Calculated properties

At the hybrid DFT (HSE06) level, HgSb2SeSCl2 in Cm (-2% biaxial strain in the (100) plane) (remark: doubtful: two programs disagree under PBEsol) shows a calculated band gap of 1.6 eV.

At the DFT (r2SCAN) level, FeAsO4 in C2 shows a net moment of 0.0 μB/atom.

According to PET-OMat-S (machine-learned potential), PbSn2HgTe4 in Imma (Imma order with 62% unlike pairs) has a volume of 33 Å³/atom.

At the DFT (LDA) level, MoO3 in No. 173 shows a hole mass (harmonic mean over directions) of 7.646 m_e.

According to DFT-PBEsol, CoNi in No. 51 has a longest distance from Co to its first shell of neighbours of 2.470 Å.

According to DFT-PBEsol, AsBiLa2 in No. 123 has a density of states within about 0.2 eV of the Fermi level of 0.118 states/eV per atom.

At the RPA@r2SCAN level, LiScRhSb in F-43m shows an energy of formation of -0.9 eV/atom.

At the PET-MAD-S 1.6 (machine-learned potential) level, CuLa3S7Zr in No. 173 (biaxially strained by +2.4% in the (10-10) plane) (remark: doubtful) shows an energy relative to the unstrained cell of 6.120 meV/atom and a mean in-plane stress, positive in tension of 1.574 GPa.

At the hybrid DFT (HSE06) level, As2Cd2CsK in No. 156 shows a calculated smallest direct gap of 0.274 eV.

At the DFT (r2SCAN) level, MgZnSe2 in Pmn21 shows an energy relative to the Pmc21 order of 0.073 meV/atom.

According to GAM, Nb2ReSe8Sn in No. 8 (uniaxial strain ε = +1.5% along [010]) has a density of states within about 0.4 eV of the Fermi level of 0.403 states/eV per atom.

At the PET-OMAD-S (machine-learned potential) level, B2Ga2N3Sb in No. 160 shows a volume of 12 Å³/atom.

At the DFT (r2SCAN) level, Ca2SnBiO6 in R3 shows a volume of 14 Å³/atom.

At the SG4 level, SiSn in No. 91 shows an energy of formation of 0.1 eV/atom.

According to HISS, CS2 in No. 60 (under 1 GPa) has a mean electron mass of 1.11 m_e.

At the DFT-PBEsol level, Na2CdGeSe2Te2 in Fmm2 shows a calculated band gap of 0.0 eV.

At the hybrid DFT (HSE06) level, Ag2SiSe3 in Cmc21 shows a calculated smallest direct gap of 1.850 eV and a hole mass (harmonic mean over directions) of 0.699 m_e.

At the hybrid DFT (HSE06) level, Br6Cs2CuIr in No. 225 shows a calculated smallest direct gap of 1.405 eV.

According to SevenNet-0+D3(BJ) (machine-learned potential), BiF6NS2 in No. 65 (remark: doubtful: it relaxed to a cell whose proportions differ from the given one's by over 8%) has a volume of 16 Å³/atom.

At the hybrid DFT (HSE06) level, RuFe2ZnC in P4/mmm (+3.6% uniaxial strain along [001]) (remark: doubtful) shows a calculated band gap of 0.0 eV.

At the DFT (r2SCAN) level, MgHf2Pt4Zn in R-3m shows a volume of 17 Å³/atom.

According to SevenNet-l3i5 (machine-learned potential), HfNb3Pt8 in Immm has an energy of formation of -0.8 eV/atom.

At the HSE06+D3(BJ) level, C6H8N2O2 in No. 14 shows a calculated band gap of 3.3 eV.

According to hybrid DFT (HSE06), Br2CsH in No. 140 (under +0.75% shear between [110] and [001]) has a calculated smallest direct gap of 5.658 eV, an energy relative to the unstrained cell of -0.487 meV/atom and a shear stress of 0.038 GPa.

According to DFT (r2SCAN), SZn in No. 186 (uniaxial strain ε = +2.25% along [1-100]) has a mean transverse strain of -0.642 %.

At the DFT (r2SCAN) level, Co2PtAl3 in Cmmm shows a volume of 12 Å³/atom.

At the PET-OMat-S (machine-learned potential) level, In2Pu in No. 227 shows a volume of 26 Å³/atom.

According to mBJ, Al2INaS3 in No. 8 (remark: doubtful) has a mean electron mass of 0.57 m_e.

According to HSE06+D3, Br in No. 64 (under 1 GPa) (remark: doubtful) has a mean electron mass of 1.58 m_e.

According to rVV10, C7H5NO5 in No. 2 (biaxially strained by +0.75% in the (001) plane) has a volume of 10 Å³/atom. Experimentally, unstrained C7H5NO5 (P-1) has a volume of 10.21 Å³/atom (298 K, diffraction).

According to DFT-PBEsol, Bi2O3 in P-421c (+0.5% biaxial strain in the (001) plane) has a volume of 17 Å³/atom. Experimentally, unstrained Bi2O3 (P-421c) has a volume of 16.91 Å³/atom (diffraction).

According to hybrid DFT (HSE06), La12PdAuIn4 in P-62m (-2.25% biaxial strain in the (0001) plane, other dimensions held) has a density of states within about 0.4 eV of the Fermi level of 0.928 states/eV per atom, an energy relative to the unstrained cell of 9.836 meV/atom and a mean in-plane stress, positive in tension of -2.355 GPa.